Compound; Space group; System; Functional; Result; lab value
orthorhombic Pb3Ni2Se5 (lead nickel selenide); Cmmm; -; r²SCAN+rVV10; density of states within about 0.2 eV of the Fermi energy 0.619 states/eV per atom; -
orthorhombic Pd4InSn2Sb (palladium indium tin antimonide); Pmm2; -; HSE06; "density of states within about 0.2 eV of the Fermi energy 0.288 states/eV per atom; polycrystalline shear modulus in the Voigt-Reuss-Hill approximation 29.38 GPa; modulus of elasticity (Hill average) 81.16 GPa; Poisson's ratio from the Hill-averaged bulk and shear moduli 0.381; polycrystalline longitudinal sound velocity 3.932 km/s; transverse acoustic velocity v_T in polycrystalline form 1.722 km/s"; -
Sr4Al5Ga; Amm2; -; r2SCAN; "density of states within about 0.2 eV of the Fermi energy 0.544 states/eV per atom; polycrystalline shear modulus in the Voigt-Reuss-Hill approximation 25.93 GPa; modulus of elasticity (Hill average) 63.07 GPa; Poisson's ratio from the Hill-averaged bulk and shear moduli 0.216; polycrystalline longitudinal sound velocity 4.829 km/s; transverse acoustic velocity v_T in polycrystalline form 2.906 km/s"; -
tetragonal Ge2Cd2STe3; P4/mmm; -; PBEsol; density of states within about 0.2 eV of the Fermi energy 0.236 states/eV per atom; -
LuCu5; F-43m; -; PBEsol; density of states within about 0.2 eV of the Fermi energy 0.539 states/eV per atom; -
tetragonal Ti-Co compound Ti2Co; I4/mmm; -1.2% uniaxial strain along [110]; r²SCAN-L; "density of states within about 0.2 eV of the Fermi energy 0.788 states/eV per atom; Fermi-surface average of v_F 3.293 10⁵ m/s; spin polarization near the Fermi level -2.28 %; largest local spin magnetic moment μ_spin 0.774 μB"; -
Heusler NbCo2Al; Fm-3m; -1% uniaxial strain along [001]; vdW-DF2; "density of states within about 0.2 eV of the Fermi energy 0.297 states/eV per atom; Fermi-surface average of v_F 3.493 10⁵ m/s; spin polarization near the Fermi level 87.48 %; largest local spin magnetic moment μ_spin 1.017 μB; energy relative to the unstrained structure 0.753 meV atom⁻¹; uniaxial tensile stress (negative in compression) -1.669 GPa"; unstrained NbCo2Al (Fm-3m): ordered moment 0.67 μB (for Co)
hexagonal HfTe2 (hafnium telluride); P63mc; -; mBEEF; density of states within about 0.2 eV of the Fermi energy 0.213 states/eV per atom; -
cubic CdO (cadmium oxide); Fm-3m; +1.6% biaxial strain in the (001) plane; PBEsol; "density of states within about 0.2 eV of the Fermi energy 0.188 states/eV per atom; Fermi-surface average of v_F 2.348 10⁵ m/s; energy relative to the unstrained structure 3.906 meV atom⁻¹; average in-plane stress (σ_xx + σ_yy)/2 (tensile > 0) 2.961 GPa"; -
Au4Ag4Cd; I4/mmm; -; r2SCAN; density of states within about 0.2 eV of the Fermi energy 0.266 states/eV per atom; -
rhombohedral Hf-Pd-Al compound HfPd4Al3; R-3m; -3% biaxial strain in the (0001) plane; r2SCAN; "density of states within about 0.2 eV of the Fermi energy 0.504 states/eV per atom; energy relative to the unstrained structure 17.37 meV atom⁻¹; average in-plane stress (σ_xx + σ_yy)/2 (tensile > 0) -4.748 GPa"; -
Ni; R-3m; -; vdW-DF-cx; "density of states within about 0.2 eV of the Fermi energy 1.796 states/eV per atom; Fermi-surface average of v_F 2.159 10⁵ m/s; spin polarization near the Fermi level -80.98 %; largest local spin magnetic moment μ_spin 0.635 μB"; Ni (fcc, Fm-3m): ordered moment 0.6 μB (for Ni, 0 K, neutron diffraction)